According to r²SCAN+U+rVV10, α-trimanganese tetraoxide has a site magnetic moment (max.) of 4.01 μ_B, a magnetic polarization J of 0.00 T and an energy gain of the FM state over the most stable alternative spin configuration of -47 meV per magnetic atom. In the lab, it shows an ordered moment of 4.65 μB (for Mn, the largest, on the Mn²⁺ site, at 4.2 K, by neutron diffraction) and a saturation magnetisation of 0.274 T (body-centred tetragonal, 0 K). At the DFT (r2SCAN) level, tetragonal Re2GdSi2 (space group I4/mmm) shows a site magnetic moment (max.) of 7.10 μ_B, a magnetic polarization J of 0.98 T, a magnitude of the spin polarization at the Fermi level of 1 % and an energy gain of the FM state over the most stable alternative spin configuration of 2 meV per magnetic atom. At the DFT (r2SCAN) level, rhombohedral Cr3Mg2LuS8 (space group R-3m) shows a site magnetic moment (max.) of 2.80 μ_B, a magnetic polarization J of 0.00 T and an energy gain of the FM state over the most stable alternative spin configuration of -3 meV per magnetic atom. According to DFT (r2SCAN), hexagonal VTi4S5 (space group P-6m2) has a site magnetic moment (max.) of 1.75 μ_B, a magnetic polarization J of 0.00 T, a magnitude of the spin polarization at the Fermi level of 0.0 % and an energy gain of the FM state over the most stable alternative spin configuration of -142 meV per magnetic atom.